Task: estimate the PBE result for Na2CuF4 in No. 14.
Answer: calculated band gap 1.2 eV

Task: estimate the r²SCAN result for lithium disilicate in No. 81.
Answer: calculated band gap 5.8 eV

Q: What does r2SCAN+U give for SrNiTeO6 in No. 146?
A: The calculated band gap is 2.1 eV.

Q: What does HSEsol give for K2Ag3InTe4 in P42/mcm?
A: The calculated band gap is 1.1 eV.

Q: What does r2SCAN+U give for Ca4MnO5 in No. 12?
A: The calculated band gap is 3.5 eV.

Q: What does r²SCAN give for iron monosilicide in No. 191?
A: The calculated band gap is 0.0 eV.
As measured, FeSi (P213) has a band gap of 0.06 eV (electrical transport).

Q: What does HSE06 give for CuSi2P3 in Cc?
A: The calculated band gap is 1.0 eV.

Task: estimate the PBE result for Cu2TiTe3 in No. 12.
Answer: calculated band gap 0.0 eV

Q: What does HSE06 give for TlSrBr3 in Cmcm?
A: The calculated band gap is 4.5 eV.

Q: What does HSE06 give for zinc aluminum selenide in No. 6?
A: The calculated band gap is 2.1 eV.
In experiments on ZnAl2Se4 (I-4), the band gap is 3.52 eV (13 K, optical energy gap).

Task: estimate the HSE06 result for cesium zinc borate fluoride in No. 155.
Answer: calculated band gap 5.6 eV

Task: estimate the G0W0 with spin-orbit coupling result for TlAtF6 in No. 148.
Answer: calculated band gap 5.5 eV

Task: estimate the r²SCAN result for NaDyS2 in No. 166 (remark: 4f levels left out).
Answer: calculated band gap 2.7 eV

Task: estimate the r²SCAN result for bismuth niobate in No. 30.
Answer: calculated band gap 3.3 eV
Experimentally, BiNbO4 (phase not stated) has a band gap of 2.6 eV.

Q: What does r²SCAN give for MgGa2O(BO3)2 in No. 155?
A: The calculated band gap is 4.5 eV.

Q: What does DD-r2SCANH with spin-orbit coupling give for NaPb2IO6 in Fm-3m?
A: The calculated band gap is 4.6 eV.

Q: What does GW (G0W0 from HSE06) give for RuGa3 in P42/mnm (start: HSE06)?
A: The calculated band gap is 0.8 eV.

Q: What does HSE06 give for MgGa2Te4 in No. 82?
A: The calculated band gap is 2.2 eV.

Task: estimate the DD-r2SCANH with spin-orbit coupling result for SrSO4 in Cmcm.
Answer: calculated band gap 10.3 eV

Q: What does DD-r2SCANH with spin-orbit coupling give for NaAg3Bi2O6 in No. 188?
A: The calculated band gap is 2.1 eV.

Task: estimate the HSE06 result for hafnia in No. 194.
Answer: calculated band gap 6.4 eV
Measurements on HfO2 (phase not stated) find a band gap of 5.8 eV (approximate value).

Task: estimate the HSE06 result for CsBaCl3 in No. 62.
Answer: calculated band gap 6.5 eV

Task: estimate the r2SCANh result for thortveitite-type cadmium pyroarsenate.
Answer: calculated band gap 3.5 eV

Task: estimate the HSE06 result for BaLu2S4 in No. 62.
Answer: calculated band gap 2.6 eV

Task: estimate the r²SCAN result for iron borate in No. 182.
Answer: calculated band gap 1.9 eV

Q: What does PBE give for lithium arsenide in No. 191?
A: The calculated band gap is 0.9 eV.

Q: What does HSE06 give for Li2CuAlP2 in No. 115?
A: The calculated band gap is 1.4 eV.

Q: What does r²SCAN give for MgMnGa in Imma?
A: The calculated band gap is 0.0 eV.

Task: estimate the r2SCAN+U result for Pb2Mn2O5 in No. 62.
Answer: calculated band gap 0.5 eV

Q: What does HSE06 give for RbTlSe in No. 215?
A: The calculated band gap is 2.1 eV.

Q: What does HSE06 give for Tl5S2Br in No. 140?
A: The calculated band gap is 0.7 eV.

Q: What does G0W0 with spin-orbit coupling give for KAgF4 in I4/mcm?
A: The calculated band gap is 5.9 eV.